Simulation summary

* ferroelectric lithium metaniobate in R3c, No. 161, Cu_Li center, x_Cu = 12.5%: r2SCAN+D3(BJ) theoretical maximum gap around the Fermi energy 1.625 eV, theoretical HOMO-LUMO energy gap ΔEHL 1.625 eV; vs experiment: undoped LiNbO3 (R3c): band gap 3.97 eV (optical absorption edge)
* Bi2Pb2Se5 in P-3m1, No. 164, In_Pb center, substitution level 1/8: r2SCAN+rVV10 (remark: doubtful: the moment doesn't fit the electron count, so bands are partly filled on this k-mesh) net spin magnetization integrated over the cell 0.780 μ_B, maximum atom-resolved spin moment 0.178 μ_B
* GaHgSbTe(11-20) in R3m, No. 160, 11.1 Å thick film: r2SCAN ionization potential (IP) 4.96 eV
* fergusonite yttrium orthotantalate in C2/c, No. 15, Ce_Y center, substitution level 1/4: r2SCAN theoretical maximum gap around the Fermi energy 3.759 eV, theoretical HOMO-LUMO energy gap ΔEHL 0.554 eV; vs experiment: undoped YTaO4 (C2/c): band gap 5.0 eV (transmittance)
* GaCu2Ni3 in Cmmm, No. 65: OFR2 DOS within ~0.2 eV of EF 0.572 states/eV per atom
* HfCu2SSe2(0 0 1) in C2/m, No. 12, 19.9 Å thick film: HISS theoretical minimum direct band gap 1.768 eV
* CdHgOSe in Pca21, (100) surface, 6.7 Å film: r2SCAN+rVV10 (remark: doubtful: it includes the strain energy of another functional's geometry) specific surface energy 0.49 J m-2
* InSc2Y3N6(1 0 0) in C2/m, No. 12, 10.0 Å thick film: r2SCAN specific surface energy 2.47 J m-2